Computed values

crystal  space group  theory  V/N [Å3/atom]  expt.
YNi$_2$Sb$_2$  No. 129  DFT (r2SCAN)  19  -
MgNiCu$_4$Zn$_2$  No. 123  DFT (r2SCAN)  13  -
NdCu4Al8  I4/mmm  DFT (r2SCAN)  15  -
HfNbNiP  No. 11  DFT (r2SCAN)  15  -
CaRh$_2$Ga$_2$  No. 129  DFT (r2SCAN)  18  -
Fr$_2$LuInI$_6$  No. 225  r2SCAN+rVV10  48  -
Mg$_4$AuGa$_3$  No. 123  DFT (r2SCAN)  18  -
ordered HfAs$_{0.5}$P$_{0.5}$  No. 194  DFT (r2SCAN)  19  -
CaIr(BO$_3$)$_2$  No. 148  DFT (r2SCAN)  11  -
CsVO$_2$(SeO$_3$)  No. 4  DFT (r2SCAN)  19  -
CaCuMg$_6$O$_8$  No. 123  r2SCAN+U  10  -
Fe$_7$Al$_{12}$  No. 2  DFT (r2SCAN)  14  -
Zr$_5$PdIn$_4$  No. 123  DFT (r2SCAN)  21  -
UIr$_3$  No. 221  DFT (r2SCAN)  16  volume = 16.28 Å³/atom (diffraction)
C14H34CuN4O18S2  P-1  r2SCAN+rVV10  9  -
Ho2Rh3Ge5  Ibam  DFT (r2SCAN)  18  -
K$_7$SrLu$_2$B$_{15}$O$_{30}$  No. 155  DFT (r2SCAN)  14  volume = 13.61 Å³/atom (296 K, diffraction)
Rb2Np2SnSe6  C2/m  r2SCAN+rVV10  34  -
CaRh$_5$P$_2$  No. 71  DFT (r2SCAN)  15  -
CaNiAl  No. 57  DFT (r2SCAN)  19  -
Sc$_2$WCo$_5$B$_2$  No. 127  DFT (r2SCAN)  12  -
Ca2NiPt4Ga3  P-4m2  DFT (r2SCAN)  18  -
CuTi2O2(PO4)2  P21/c  DFT (r2SCAN)  11  -
CaLa$_2$Mg$_3$  No. 123  DFT (r2SCAN)  32  -